First-principles data

LaAu$_2$Si$_2$ in I4/mmm, no. 139 / HSE06 / volume 19.5 Å³ per atom [lab value: volume = 19.15 Å³/atom (diffraction)]
SrRu2S4O2 in C2, -1% biaxial strain in the (001) plane / r2SCAN / volume 18.8 Å³ per atom
Pd$_4$Ga in Cmmm, no. 65 / PET-OMat-S (machine-learned potential) (remark: without LO-TO splitting) / highest zone-center phonon frequency 227 cm⁻¹
Ti₂NbWN₂ in P4mm / PBEsol / calculated band gap 0.00 eV
ZrVWSi6 in Fmm2 / PET-MAD-S 1.6 (machine-learned potential) / shear modulus (Hill average) 120.0 GPa / Young's modulus (Hill average) 284.9 GPa / Poisson's ratio (Hill average) 0.187 / longitudinal speed of sound in a polycrystal 6.926 km/s / transverse speed of sound in a polycrystal 4.298 km/s / elastic Debye temperature 584.7 K
CdPbSnS$_3$ in Pmn2$_1$, no. 31 / r2SCAN / mean electron effective mass 0.36 electron masses
Al3BN2As2 in P3m1 / HISS / lowest optical phonon at the zone centre (negative if imaginary) 67.79 cm⁻¹
CaSiO2S in P4mm / LDA / mean electron effective mass 0.32 electron masses
Mo$_2$Ru$_2$CN in Pm, no. 6 / HISS / density of states within about 0.2 eV of the Fermi level 0.250 states/eV per atom
ordered ZrS$_{0.5}$SeTe$_{0.5}$ in P3m1, no. 156 / r²SCAN+D3(BJ) / volume 26.4 Å³ per atom
InTeS in Cmcm, no. 63 / PBEsol / volume 25.6 Å³ per atom
Ra$_2$ZnSeO$_6$ in Fm$\bar{3}$m, no. 225 / r2SCAN / volume 13.4 Å³ per atom
ordered LiCl$_{0.5}$I$_{0.5}$ in I$\bar{4}$2d, no. 122, -3% isotropic strain within the (001) plane / r2SCAN / volume 25.5 Å³ per atom
CuRh$_2$Al in Fm$\bar{3}$m, no. 225 / PBEsol / volume 12.8 Å³ per atom
CuInAg in P21/m, on the lattice of CuInSn / PBEsol / mean distance to the nearest neighbour 2.666 Å / mean distance from the Ag site to its 5 nearest neighbours 2.763 Å
MgNa$_2$SnSSe$_3$ in Cm, no. 8 / PBEsol / formation energy -0.86 eV per atom
ZrNH in F$\bar{4}$3m, no. 216 / r2SCAN / shear modulus (Hill average) 109.2 GPa / Young's modulus (Hill average) 277.9 GPa / elastic constant C11 366.1 GPa / elastic constant C12 121.5 GPa / elastic constant C44 101.3 GPa
Ba$_3$Br$_2$Cl$_4$ in Amm2, no. 38 / r2SCAN / mean distance from Cl to its 4 nearest neighbours 3.314 Å
YCO$_3$F in P$\bar{6}$2m, no. 189 / r2SCAN / density 4.297 g/cm³ / mean distance to the nearest neighbour 1.604 Å / lattice constant a 6.874 Å / lattice constant c 4.757 Å / mean distance from Y to its 11 nearest neighbours 2.500 Å
TiV$_3$In$_2$C$_2$ in P3m1, no. 156 / PET-MAD-S 1.6 (machine-learned potential) (remark: without LO-TO splitting) / highest zone-center phonon frequency 659 cm⁻¹
Sr2FeTaO6 in Fm-3m / PBEsol (remark: not the ground state) / density of states within about 0.2 eV of the Fermi level 0.197 states/eV per atom / spin polarisation near the Fermi level 10.33 % / largest spin moment on one atom 3.809 μB
inverse Heusler Fe$_2$NiGa, constrained to the Fe$_2$NiSi lattice / PBEsol+SOC / net magnetic moment 1.18 μB per atom [lab value: unstrained Fe2NiGa (inverse Heusler, Hg2CuTi type, F-43m): saturation moment per atom = 1.222 μB (SQUID magnetometry)]
RbCd$_2$BO$_3$Br$_2$ in R32, no. 155 / LDA / formation energy -1.75 eV per atom
LuOI (lutetium oxide iodide) in P4/nmm, no. 129, constrained to the LaOI lattice / HSE06+BSE / refractive index at 589 nm with excitons 2.363
In$_3$P$_2$As in Imm2, no. 44 / rVV10 (remark: doubtful: it includes the strain energy of another functional's geometry) / formation energy -0.18 eV per atom
MgCdSe2 in P-4m2, -1.2% biaxial strain in the (001) plane / WC / energy relative to the unstrained cell 1.128 meV/atom / mean in-plane stress, positive in tension -0.516 GPa
LaRh2Zn3 in P6/mmm / rev-vdW-DF2 (remark: doubtful: it includes the strain energy of another functional's geometry) / formation energy -0.53 eV per atom
ordered Ca$_2$Ta$_{0.5}$Nb$_{0.5}$N$_3$ in C2, no. 5 / PBEsol / formation energy -1.32 eV per atom
Mn$_2$BiS in R$\bar{3}$m, no. 166 / SevenNet-l3i5 (machine-learned potential) / elastic constant C44 26.13 GPa / Poisson's ratio (Hill average) 0.387 / longitudinal speed of sound in a polycrystal 3.585 km/s / transverse speed of sound in a polycrystal 1.540 km/s / elastic Debye temperature 198.3 K
NaBO2 in I-42d / HSE06 (remark: doubtful) / hole mass (harmonic mean over directions) 1.582 m_e
LaBiAl$_2$O$_6$ in Imm2, no. 44 / LAK / mean electron effective mass 0.41 electron masses
MnFe$_2$Ni in I4/mmm, no. 139 / HSE12s (remark: doubtful: the run may have ended in a false, metastable or unconverged electronic or spin state) / density of states within about 0.2 eV of the Fermi level 0.484 states/eV per atom / spin polarisation near the Fermi level -51.97 %